Simulation summary

At the PET-OMat-S (machine-learned potential) level, Cu2BiS3 [P2_1/c, monoclinic] shows a bulk modulus of 51 GPa.
According to SevenNet-l3i5 (machine-learned potential), PtAu [R-3m, rhombohedral] has a shear modulus (Hill average) of 39.77 GPa, a Young's modulus (Hill average) of 111.6 GPa, an elastic constant C11 of 268.9 GPa, an elastic constant C12 of 162.0 GPa, an elastic constant C13 of 151.0 GPa and an elastic constant C33 of 253.6 GPa.
At the PBEsol level, Cd2ZnTe3 [I-4m2, tetragonal] shows a volume of 32.1 Å³ per atom.
According to PBEsol, W2MoPd3Si3 [I4mm, tetragonal] has a density of states within about 0.2 eV of the Fermi level of 0.852 states/eV per atom.
At the PBEsol level, CoPdO2 [R-3m, rhombohedral] (lattice fixed to that of CoNiO2) shows a net magnetic moment of 0.23 μB per atom.
At the HSE06 level, cubic BaF2 [Fm-3m, cubic] shows a theoretical smallest direct gap of 8.607 eV. Measurements on BaF2 (Fm-3m) find a smallest direct gap of 11.0 eV (far-UV reflectance).
According to LDA (VWN), orthorhombic GeS has a theoretical band gap of 0.98 eV. When GeS (Pnma) is measured, the band gap is 1.59 eV (single crystal, room-temperature absorption).
At the PET-MAD-S 1.6 (machine-learned potential) level, ZrTi2PdSi4 [Pm, monoclinic] ([010] axis strained uniaxially by +3%) shows an energy relative to the unstrained cell of 6.581 meV/atom and a uniaxial stress, positive in tension of 4.349 GPa.
According to PET-OMat-S (machine-learned potential), TaNbMoP3 [P3m1, trigonal] has a volume of 15.5 Å³ per atom.
At the Tersoff (force field) level, GeSi2 [C2/m, monoclinic] (biaxially strained by -4.5% in the (001) plane) shows an energy relative to the unstrained cell of 57.38 meV/atom and a mean in-plane stress, positive in tension of -10.21 GPa.
According to r2SCAN, Ag2SnCSiO7 [P2_1/m, monoclinic] has a theoretical band gap of 2.12 eV.
According to MACE-MPA-0 (machine-learned potential), M'-YTaO4 [P2/c] (-2.25% biaxial strain in the (001) plane) has an energy relative to the unstrained cell of 9.478 meV/atom and a mean in-plane stress, positive in tension of -5.593 GPa.
According to PBEsol, TeSe5 [C2, monoclinic] (biaxially strained by +1% in the (010) plane) has a volume of 25.6 Å³ per atom.
According to AM05, rhombohedral Bi [R-3m, rhombohedral] (remark: doubtful) has a density of states within about 0.2 eV of the Fermi level of 0.069 states/eV per atom.
At the PBE level, HfSiO4 [Cmmm, orthorhombic] (biaxially strained by +1.2% in the (001) plane) shows an energy relative to the unstrained cell of 3.820 meV/atom and a mean in-plane stress, positive in tension of 4.960 GPa.
At the PBE level, Ga3Al2As4Bi [R3m, rhombohedral] (remark: doubtful) shows an elastic constant C44 of 29.51 GPa, a Poisson's ratio (Hill average) of 0.246, a longitudinal speed of sound in a polycrystal of 4.491 km/s, a transverse speed of sound in a polycrystal of 2.607 km/s and an elastic Debye temperature of 292.9 K.